At the PBE level, CaMgTe2 (space group Pna21) shows a mean atomic volume of 36.4 A^3/atom.
At the r2SCAN level, NaLiZnSi (space group F-43m) shows a theoretical density of 3.24 g/cm3 and an atomization energy per atom of 2.30 eV per atom.
According to r2SCAN+U, Co₂O(SeO₄)Cl (space group P2₁/m, No. 11) has a calculated electronic band gap of 1.01 eV.
According to r2SCAN+U, V₃MoO₆ (space group R3, No. 146) has a site magnetic moment (max.) of 1.61 Bohr magnetons, a μ_0M_s of 0.00 T and an energy change from FM to the most stable non-FM ordering of -64 meV per magnetic atom.
According to r2SCAN+U+rVV10, CsCrCl3 (space group Cc) has a site magnetic moment (max.) of 3.46 Bohr magnetons, a μ_0M_s of 0.00 T and an energy change from FM to the most stable non-FM ordering of -16 meV per magnetic atom. Experiment gives CsCrCl3 (phase not stated) an ordered moment of 3.2 μB (for Cr, neutron diffraction).
According to rev-vdW-DF2, ordered CsIn₀.₅Ga₀.₅Br₃ (space group Fm3̄m, No. 225) has a magnetic moment of 0.00 μ_B/atom.
According to r2SCAN+rVV10, CsVSe₂ (space group P1̄, No. 2) has a site magnetic moment (max.) of 1.49 Bohr magnetons, a μ_0M_s of 0.00 T and an energy change from FM to the most stable non-FM ordering of -34 meV per magnetic atom.
At the r2SCAN level, Y₂PtGe₆ (space group Amm2, No. 38) shows a magnetic moment of 0.00 μ_B/atom.
According to r2SCAN, Na2CoTiO4 (space group Imma) has a mean atomic volume of 10.4 A^3/atom.
According to PET-OMAD, Reuss's bound at 300 K (on a structure that the potential relaxed and DFT didn't), SbO(PO4) (space group C2/c) has a Reuss-averaged bulk modulus B_R at 300 K (ML potential) of 82 GPa.
According to an optimally tuned hybrid with spin-orbit coupling, BaSrThO₄ (space group Cmc2₁, No. 36) has a calculated electronic band gap of 5.22 eV.
At the r2SCAN+rVV10 level, brucite MDH (space group P3̄m1, No. 164) shows a mean atomic volume of 7.8 A^3/atom. Measurements on Mg(OH)2 (P-3m1) find a volume of 8.20 Å³/atom (diffraction).